PBEsol run on rhombohedral AlInO3 in #155, -4.5% biaxial strain in the (0001) plane finished: lattice strain Δd/d_0 of the (0001) planes = 4.043 %
PBEsol run on rhombohedral Nb2Sc2CN3 in #166, -1% biaxial strain in the (0001) plane finished: volume = 10.9 Å³ per atom
SevenNet-0 (machine-learned potential) run on tetragonal Al2RuMo5 in #115 finished: volume = 15.3 Å³ per atom
PBEsol run on Pt2WSe6, atomically thin sheet finished: work function φ = 4.56 eV
PW91 run on trigonal VSiC2 in #156 finished: computed E_gap = 0.00 eV
PBE run on rhombohedral Al3CrO6 in #146 finished: largest local spin magnetic moment μ_spin = 2.800 Bohr magnetons
r2SCAN run on hexagonal FeP in #194 finished: volume = 11.7 Å³ per atom; vs measured: FeP (Pna21): volume = 11.65 Å³/atom (diffraction)
CHGNet 0.3.0+D3(BJ) (machine-learned potential) run on matlockite-type SrFBr, -1% uniaxial strain along [110] finished: volume = 21.9 Å³ per atom
PBEsol run on orthorhombic CoRu3 in #44, +3% uniaxial strain along [010], other dimensions held (remark: doubtful) finished: net magnetization = 0.20 μ_B/atom
WC run on HfTiVN3 in P3m1, +0.8% biaxial strain in the (10-10) plane finished: D(E) averaged from about 0.2 eV below to about 0.2 eV above E_F = 0.501 states/eV per atom
MACE-MPA-0 (machine-learned potential) run on Ba3Zr2SnO9 in P4/mmm finished: bulk modulus B_0 = 142 GPa
PBE run on tetragonal VCrCN in #123 finished: computed E_gap = 0.00 eV